{"compound": "U-Co-Al compound U2Co2Al", "space_group": "P4/mbm", "system": "point defect Mn_Co, 1 in 12", "method": "r2SCAN+rVV10", "density of states within about 0.4 eV of the Fermi level [states/eV per atom]": 1.627}
{"compound": "Hf-Pd-Ga compound Hf6PdGa2", "space_group": "P-62m", "method": "DFT-PBEsol", "density of states within about 0.4 eV of the Fermi level [states/eV per atom]": 0.866}
{"compound": "ScTeI", "space_group": "P3m1", "system": "sheet, 1 layer", "method": "r2SCAN+D3(BJ)", "mean distance to the nearest neighbour [Å]": 2.900, "height between the outermost atoms [Å]": 3.428, "lattice constant a [Å]": 4.119}
{"compound": "SRO (SrRuO3)", "space_group": "P63/mmc", "method": "DFT-r2SCAN", "density [g/cm³]": 6.212, "mean distance to the nearest neighbour [Å]": 2.141, "lattice constant a [Å]": 5.597, "lattice constant c [Å]": 9.327, "mean distance from Sr to its 12 nearest neighbours [Å]": 2.822, "observed": "SrRuO3 (orthorhombic perovskite, Pnma): density = 6518 kg/m³, or 6.518 g/cm³"}
{"compound": "InNbO4", "space_group": "P2/c", "system": "La substituting for Nb, 1 in 4", "method": "DFT-HSE06", "remark": "doubtful: it includes the strain energy of another functional's geometry", "substitution energy [eV]": 5.44}
{"compound": "yttrium rhodium arsenide YRh2As2", "space_group": "P4/nmm", "system": "point defect V_Y⁰, 30-atom cell, from the pure elements", "method": "r2SCAN-L", "remark": "doubtful: it includes the strain energy of another functional's geometry", "defect formation energy [eV]": 3.61}
{"compound": "V3Ni", "space_group": "Pm-3n", "system": "Al substituting for Ni, 1 in 8", "method": "DFT-r2SCAN", "density of states within about 0.4 eV of the Fermi level [states/eV per atom]": 1.183}
{"compound": "zirconium titanium cobalt sulfide Zr3Ti3CoS2", "space_group": "P-62m", "method": "DFT-PBEsol", "volume [Å³/atom]": 15.7}
{"compound": "Sr2MnGe2OS6", "space_group": "P-421m", "method": "DSH", "remark": "not the ground state", "calculated widest gap near the Fermi level [eV]": 4.200, "calculated gap between filled and empty levels [eV]": 4.200, "largest spin moment on one atom [μB]": 4.573, "observed": "band gap = 3.51 eV (optical)"}
{"compound": "Mo2WS4Te2", "space_group": "Cm", "system": "sheet, 2 layers", "method": "rVV10", "cleavage energy [J/m2]": 0.49}
{"compound": "Ta-Ag-Ir compound Ta12Ag2Ir13", "space_group": "Fmm2", "system": "middle pair", "method": "DFT-r2SCAN", "density of states within about 0.4 eV of the Fermi level [states/eV per atom]": 0.690}
{"compound": "MgZrRh", "space_group": "Pnma", "method": "r2SCAN+SOC", "density of states within about 0.4 eV of the Fermi level [states/eV per atom]": 0.592}